## CoCu [R$\bar{3}$m, no. 166], (11$\bar{2}$0) surface plane, thickness t = 8.6 Å
LDA results
density of states within about 0.2 eV of the Fermi level: 1.121 states/eV per atom
spin polarisation near the Fermi level: -67.42 %
largest spin moment on one atom: 1.712 μB

## HfSi$_{5}$N$_{8}$ [I$\bar{4}$, no. 82]
LDA results
theoretical widest gap near the Fermi level: 3.314 eV
theoretical gap between filled and empty levels: 3.314 eV

## Cd$_{3}$HgSe$_{2}$S$_{2}$ [Pm, no. 6]
Stillinger-Weber (force field) results
shear modulus (Hill average): 31.98 GPa
Young's modulus (Hill average): 80.98 GPa
highest zone-centre vibration of the computed cell: 363.8 cm⁻¹
energy of mixing from Cd3HgSe4 and Cd3HgS4 in the Pm structure: 3.364 meV/atom

## Zn2SSe [R3m], neutral Zn vacancy (next to 3 S and 1 Se), 28-atom cell
PBE+D3 results
net spin moment of the cell: 0.038 μB
largest spin moment on one atom: 0.009 μB

## TaNbRu$_{2}$ [P4/mmm, no. 123]
RPBE results
density of states within about 0.4 eV of the Fermi level: 0.834 states/eV per atom

## MnNiTiO$_{4}$ [Imma, no. 74]
rigid-ion Morse (force field) results
remark: not the ground state
bulk modulus: 151 GPa

## α-GaTe
HSE06@PBE results
theoretical smallest direct gap: 1.596 eV
experiment: band gap 1.8 eV (layered, 0 K)

## SnHfO4 [I41md], (110) surface, 4.8 Å film
revPBE results
remark: doubtful: it includes the strain energy of another functional's geometry
surface energy: 1.00 J/m²

## CdCuSe2 [R3m], (11-20) surface, 6.0 Å film
PBE results
density of states within about 0.2 eV of the Fermi level: 0.938 states/eV per atom

## NbAs [I41md], (100) surface, 8.6 Å film
SCAN results
work function: 4.69 eV

## ScBiSb$_{2}$Se$_{2}$Te$_{4}$, isolated sheet
HSE06 results
remark: doubtful: it includes the strain energy of another functional's geometry
energy of mixing from BiSbSeTe2 and ScSbSeTe2 as such sheets: 4.240 meV/atom

## WP [P6$_{3}$mc, no. 186], (10$\bar{1}$0) surface plane, thickness t = 7.8 Å
WC results
work function: 4.76 eV

## β-Ge$_{3}$N$_{4}$, (0001) surface plane, thickness t = 4.7 Å
HSE06@PBE results
ionization energy: 6.93 eV

## In$_{6}$P$_{5}$As [R3, no. 146]
PET-OMAD-S (machine-learned potential) results
volume: 25.9 Å³ per atom

## GaAl$_{2}$PAs$_{2}$ [P3m1, no. 156], neutral interstitial Li, vs. pure elements, 24 atoms/cell
PBEsol results
formation energy: 0.22 eV

## Ga4AlAs5 [Cm], Hg substituting for Ga (site 2 of 4), 1 in 12
PBEsol results
theoretical gap between filled and empty levels: 0.000 eV

## orthorhombic RuB$_{2}$, (100) surface plane, thickness t = 7.1 Å
r2SCAN+rVV10 results
density of states within about 0.2 eV of the Fermi level: 0.289 states/eV per atom

## CoNiGe$_{2}$ [Pmc2$_{1}$, no. 26]
PET-OMat-S (machine-learned potential) results
volume: 13.4 Å³ per atom

## Mo$_{4}$Se$_{5}$S$_{3}$ [Cm, no. 8], isolated sheet, thickness 1 layer
rev-vdW-DF2 results
cleavage energy: 0.35 J/m²

## TaRuCoAl [P4mm, no. 99]
PBE results
density of states within about 0.4 eV of the Fermi level: 0.605 states/eV per atom

## beta-Ga$_{2}$O$_{3}$ [C2/m, no. 12], (100) surface plane, thickness t = 12.1 Å
HSE06@PBE results
electron affinity: 4.74 eV
experiment: electron affinity 4 eV (single crystal, (100) face, photoemission spectroscopy)

## ScInGaAlO6 [R3]
PBE results
volume: 10.8 Å³ per atom

## KAgTe [P4/nmm], neutral Te-on-Ag antisite, 24-atom cell
revPBE results
remark: doubtful
net spin moment of the cell: 0.332 μB
largest spin moment on one atom: 0.070 μB

## poitevinite (H$_{2}$CuSO$_{5}$), isolated sheet, 2 monolayers
r2SCAN+rVV10 results
ionization energy: 7.63 eV

## GaAlSb2 [C2/m], neutral H interstitial, 32-atom cell
r²SCAN results
density of states within about 0.4 eV of the Fermi level: 0.354 states/eV per atom

## Mg5Al3 [Amm2]
LDA results
remark: doubtful: it includes the strain energy of another functional's geometry
energy of mixing from Mg and Al in the P63/mmc structure: 0.667 meV/atom

## Sr2NiWO6 [I4/m], (100) surface, 5.6 Å film
PBE results
remark: not the ground state
magnetic moment: 0.20 μB per atom

## PdTe2 [P-3m1], (10-10) surface, 3.5 Å film
optB88-vdW results
electron affinity: 4.39 eV

## Sn$_{2}$GeSi$_{5}$ [Cmm2, no. 35], neutral Ge-on-Sn antisite defect, vs. pure elements, 32 atoms/cell
LDA results
remark: doubtful: it includes the strain energy of another functional's geometry
formation energy: -0.08 eV

## Sn2SiGe [Imm2]
PET-OMat-S (machine-learned potential) results
bulk modulus: 49 GPa

## CsRbMg$_{2}$Cl$_{6}$ [P$\bar{6}$m2, no. 187]
PBEsol results
electron effective mass: 0.38 electron masses

## M-YTaO$_{4}$, substitutional Hf on the Y site, 1 of 4 replaced
PBE results
theoretical widest gap near the Fermi level: 3.490 eV
theoretical gap between filled and empty levels: 0.000 eV
experiment: undoped YTaO4 (C2/c): optical gap 5.0 eV (single crystal, absorption edge from Tauc plots of polarized transmittance)